DFT-PBEsol predicts that SnSi3C4 [P-43m] (+0.5% axial strain in the [111] direction) has a lattice constant a of 4.529 Å, a density of 4.488 g/cm³, a mean distance to the nearest neighbour of 1.939 Å, a shortest distance from Sn to its first shell of neighbours of 2.105 Å, a longest distance from Sn to its first shell of neighbours of 2.109 Å and a mean transverse strain of -0.066 %.
WC predicts that HfCo2 [Fd-3m] (remark: doubtful) has a net moment of 0.00 μB per atom.
PBE+D3(BJ) predicts that W4Se7Te [P3m1] (-3.6% equibiaxial strain in (0001), other strain components zero) has a mean distance to the nearest neighbour of 2.530 Å, a shortest distance from Se to its first shell of neighbours of 2.509 Å and a longest distance from Se to its first shell of neighbours of 2.517 Å.
DFT-PBE gives WReCo2P2 [Pmn21] a density of states within about 0.4 eV of the Fermi level of 0.700 states/eV per atom.
Experiment gives unstrained Ga0.5In0.5P (alloy, F-43m) a band gap of 1.9 eV (298 K, direct, disordered, lattice-matched to GaAs, spectroscopic ellipsometry). HSE06@PBE predicts that CuAu-ordered InGaP2 [P-4m2] ((001) biaxial strain, ε = +1%) has a calculated band gap of 1.43 eV.
Experimentally, unstrained YRh3B (Pm-3m) has a volume of 14.44 Å³/atom (diffraction). DFT-PBE gives perovskite-type YRh3B ((110) biaxial strain, ε = +4.5%) a volume of 15.8 Å³ per atom.
MACE-MPA-0 (machine-learned potential) gives WMoN2 [P-3m1] ((0001) biaxial strain, ε = -0.5%) an energy relative to the unstrained cell of 1.516 meV/atom and a mean in-plane stress, positive in tension of -4.953 GPa.
DFT-PBEsol gives In2PSb [R3m] (at a pressure of 6 GPa) a volume of 27.7 Å³ per atom.
DFT-PBE predicts that SnSi4C5 [P3m1] (under +1.12% shear between [1-100] and [11-20]) has a calculated smallest direct gap of 2.352 eV.
DFT-r2SCAN gives Co2PBi [P-6m2] (on the lattice of Co2PSb) a density of states within about 0.2 eV of the Fermi level of 0.644 states/eV per atom and a mean Fermi velocity of 4.628 10⁵ m/s.
DFT-PBEsol predicts that HfZrTi2NbN5 [Imm2] (+1% axial strain in the [010] direction) has a volume of 10.6 Å³ per atom.
DFT-r2SCAN gives BaSr2Ti3O9 [P-3m1] (+0.5% biaxial strain in the (0001) plane) (remark: doubtful: the result may have an error that comes from the set-up or the analysis) a mean electron mass of 0.63 electron masses.
DFT (LDA) gives B1 scandium monophosphide a Poisson's ratio (Hill average) of 0.236, a longitudinal speed of sound in a polycrystal of 7.565 km/s, a transverse speed of sound in a polycrystal of 4.445 km/s and an elastic Debye temperature of 563.9 K.
When Hf (P63/mmc) is measured, the volume is 22.35 Å³/atom (diffraction). MACE-MPA-0 (machine-learned potential) predicts that hcp hafnium metal [P63/mmc] has a volume of 22.4 Å³ per atom.
DFT-PBE predicts that CoNi2Cu4 [Imm2] has a net moment of 0.32 μB per atom.
PET-OMat-S (machine-learned potential) gives PbSiGe2 [P-4m2] (remark: without LO-TO splitting) a top optical phonon of 333 cm⁻¹.